- Ga2Sr in P6/mmm: r2SCAN meta-GGA N(E) within ~0.2 eV of EF 0.384 states/eV per atom, average band velocity magnitude at EF 6.090 10⁵ m/s, GH 36.57 GPa, E_VRH 87.39 GPa, elastic constant C11 118.7 GPa, elastic constant C12 28.45 GPa
- 8H-ZnS, biaxially strained by +1.6% in the (0001) plane: DFT-LDA hole effective mass (harmonic mean over directions) 0.366 m_e; vs measured: unstrained ZnS (phase not stated): hole mass 0.59 m_e
- Co2Ge in Pnma, biaxially strained by +2% in the (010) plane: DFT (PBEsol) volume per atom 11.4 A^3/atom
- ordered CdS0.75Se0.25 in Pmm2: PBEsol0 calculated band gap Eg 2.18 eV
- Li2MgSi2O6 in R-3: rigid-ion Morse (force field) volume per atom 9.5 A^3/atom
- NaSi in C2/c, +2.4% biaxial (001) strain at constant perpendicular cell length: DFT (PBE) hole effective mass (harmonic mean over directions) 0.733 m_e
- K2TaNbO6 in R3m, at 4 GPa: r2SCAN meta-GGA volume per atom 12.5 A^3/atom
- Co2BaAsPO8 in R3, biaxially strained by -2% in the (0001) plane: DFT (PBE) unit-cell parameter a 4.805 Å, lattice constant c 25.13 Å, ρ_calc 4.850 g/cm3, mean nearest-neighbor separation 1.795 Å, min. Co–1NN distance 2.048 Å, longest Co bond length in the first coordination shell 2.105 Å
- SnCdO2 in P4mm: mBJ hole effective mass (harmonic mean over directions) 0.848 m_e
- BaO2 in Fm-3m: DFT-LDA N(E) within ~0.2 eV of EF 2.958 states/eV per atom, average band velocity magnitude at EF 1.214 10⁵ m/s
- Pd2Lu in I4/mmm, lattice fixed to that of LuAg2: DFT-LDA N(E) within ~0.2 eV of EF 0.605 states/eV per atom
- TaWMoN3 in R3, -0.75% biaxial strain in the (0001) plane: DFT (PBE) calculated band gap Eg 0.00 eV
- wurtzite ZnO in P63mc: PET-MAD-S 1.6 (machine-learned potential) volume per atom 11.8 A^3/atom; vs measured: volume 11.90 Å³/atom (298 K, diffraction)
- PbSnSe2 in R-3m, biaxially strained by -3.6% in the (10-10) plane: DFT (PBEsol) wavenumber of the lowest-lying optical phonon at the Brillouin zone centre (negative if imaginary) 42.60 1/cm
- HfZrWMo3 in R3m, +1.5% biaxial strain in the (0001) plane: PET-OMat-S (machine-learned potential) strain energy Es 7.273 meV/atom, mean in-plane stress σ∥ (positive = tensile) 4.207 GPa
- NiVHf2 in P4/mmm: MACE-MPA-0 (machine-learned potential) bulk modulus 115 GPa